Simulation summary

formula & space group & theory & result & measured \\
\hline
alpha-NaFeO2-type KBiSe$_2$ & - & r2SCAN+D3 & lattice constant a 4.254 Å; lattice constant c 22.888 Å & a = 4.264, c = 23.029 Å (298 K, synchrotron powder diffraction) \\
monoclinic CuCd(SeO$_3$)$_2$ & P2$_1$/c, monoclinic & r2SCAN+D3 & lattice constant a 7.483 Å; lattice constant b 10.328 Å; lattice constant c 7.235 Å; cell angle β 93.61 degrees & - \\
orthorhombic strontium gallium sulfide SrGa$_2$S$_4$ & Fddd, orthorhombic & optB86b-vdW & lattice constant a 12.256 Å; lattice constant b 20.509 Å; lattice constant c 20.801 Å & a = 12.222, b = 20.501, c = 20.843 Å (orthorhombic layered, single crystal, 293 K, Fddd setting, single-crystal XRD, on the paper's own axes) \\
orthorhombic cadmium antimonide CdSb & Pbca, orthorhombic & RPBE & lattice constant a 6.702 Å; lattice constant b 8.528 Å; lattice constant c 8.851 Å & a = 6.47 Å (300 K, on the paper's own axes) \\